Relaxed structures from a DFT study of B on Se's site in CdSe (P63mc)

They can include metastable forms and reference structures, such as a clean host or a free molecule. Learned potentials proposed many of the starting structures, and made any amorphous part.

A periodic cell (BCd24Se23, charge +1, atomic moments summing to 1 μB), relaxed in r2SCAN+rVV10 with forces of up to 0.15 eV/Å left:
48
Lattice="8.6326 0 -7.0431 -4.3163 7.476 -7.0431 4.3163 7.476 7.0431" pbc="T T T"
Cd 6.19 8.971 -10.82
Cd 2.161 8.383 -10.395
Se 6.437 8.819 -8.115
Se 4.293 4.927 -8.019
Se 2.209 8.692 -7.844
Cd 6.459 6.3 -7.394
Cd 2.169 6.148 -7.066
Cd -2.182 6.257 -6.952
Cd 4.389 9.986 -6.945
Cd 8.405 2.86 -6.34
B 6.976 4.065 -4.716
Se 6.479 6.078 -4.699
Se 5.309 2.922 -4.555
Se 8.704 9.848 -4.486
Se 6.486 13.569 -4.504
Se 2.091 6.178 -4.435
Se -0.008 9.947 -4.437
Se -2.196 6.325 -4.322
Se 4.389 9.817 -4.317
Cd 8.672 12.35 -3.619
Cd 0.104 12.432 -3.575
Cd 8.946 4.203 -3.549
Cd -0.065 4.945 -3.539
Cd 6.627 8.645 -3.463
Cd 2.11 8.666 -3.53
Cd 4.359 12.336 -3.472
Cd 4.262 5.211 -3.419
Se 8.656 4.925 -0.959
Se 0.042 4.989 -0.924
Se 2.196 8.665 -0.889
Se 0.06 12.44 -0.913
Se 4.335 4.993 -0.829
Se 6.593 8.695 -0.828
Se 11.048 8.731 -0.842
Se 4.271 12.453 -0.839
Se 1.944 1.379 -0.549
Cd 10.801 6.207 -0.143
Cd 0.006 9.924 -0.113
Cd 4.356 9.917 -0.076
Cd 8.836 9.917 -0.138
Cd 4.302 2.458 -0.046
Cd 6.539 6.188 -0.002
Cd 2.143 6.212 0.088
Se 4.327 9.929 2.585
Se 2.135 6.078 2.732
Se 6.596 6.284 2.677
Cd 2.195 8.617 3.547
Cd 5.959 8.472 3.967
